Calculated properties

Formula; Space group; System; Functional; Remark; Result; expt.
Ca2NiB6O12; R-3; -; r²SCAN; -; highest spin magnetic moment among all atomic sites 1.710 Bohr magnetons; -
ordered Sn₀.₁₂₅Ge₀.₈₇₅; Amm2, no. 38; uniaxial strain ε = -2% along [100]; PET-OMAD-S (machine-learned potential); -; "energy relative to the unstrained structure 2.727 meV per atom; stress along the uniaxial loading direction (positive for tension) -1.829 GPa"; -
MoSSe; -; 2D sheet, -0.8% in-plane uniaxial strain perpendicular to the shortest lattice vector; PBE; doubtful; ionization potential (IP) 6.0 eV; -
MgGa₂GeN₄; I-4, no. 82; ε_biax = +1.5% in the (110) plane; PBEsol; -; "minimum optical phonon frequency ω_min at the Γ point (imaginary modes negative) 196.3 cm^-1; relative permittivity εr (electronic contribution, averaged over directions) 5.783"; -
rhombohedral Ba₂BiSbO₆; -; -; PBE; doubtful: the cell is unstable against strain in DFT; "C11 126.7 GPa; C12 150.1 GPa; C13 79.37 GPa; C33 172.5 GPa; C44 -15.61 GPa; Hill-averaged shear modulus GH 45.67 GPa"; -
SrAgAs; P6₃/mmc, no. 194; -; PBE+D3(BJ); -; atomic volume 24 A^3/atom; volume = 24.55 Å³/atom (diffraction)
LaLi₂In; Fm-3m, no. 225; at p = 1 GPa; PBE; -; "electronic density of states near the Fermi level (within about 0.2 eV) 0.286 states/eV per atom; average band velocity magnitude at EF 3.736 10⁵ m/s"; -
ordered Cd₀.₅Zn₀.₅Se; P3m1, no. 156; uniaxial strain ε = -1% along [1-100]; HSE06@PBE; -; theoretical energy band gap 1.6 eV; unstrained Cd0.5Zn0.5Se (alloy, F-43m): band gap = 2.1 eV (experimental value quoted from Adachi's 2009 compilation)
CdZn3S3Se; P3m1; -; GLLB-SC; -; CBM effective mass 0.18 m_e; -
MgGeN₂ (magnesium germanium nitride); P3m1, no. 156; -; mBJ; -; theoretical minimum direct energy gap 1.228 eV; MgGeN2 (Pna21): band gap = 4.28 eV (film, optical transmittance)
ordered Si₀.₅Ge₀.₅; Cc, no. 9; -3% biaxial strain in (010), no Poisson relaxation; PBEsol; -; "average distance from each atom to its closest neighbor 2.335 Å; distance from germanium to the closest atom in its first coordination shell 2.345 Å; longest Ge bond length in the first coordination shell 2.417 Å"; -
Mg₄ZrSnO₈; P2/m, no. 10; ε_biax = +1.5% in the (001) plane; rev-vdW-DF2; -; reciprocal of the direction-averaged inverse hole effective mass 1.405 m_e; -
AgCuO₄; Imma, no. 74; -; MACE-MPA-0 (machine-learned potential); -; minimum optical phonon frequency ω_min at the Γ point (imaginary modes negative) 71.21 cm^-1; -
ScIn₃; Pm-3m, no. 221; using the LaIn₃ cell parameters; PBEsol; -; "average distance from each atom to its closest neighbor 3.327 Å; avg. NN distance at the Sc site (12 neighbors) 3.327 Å"; -
TiGeSe₄; P2/m, no. 10; -; PBE; -; DOS(EF) 0.335 states/eV per atom; -
Sr₃EuSi₈; R32, no. 155; -; PBE; -; atomic volume 23 A^3/atom; -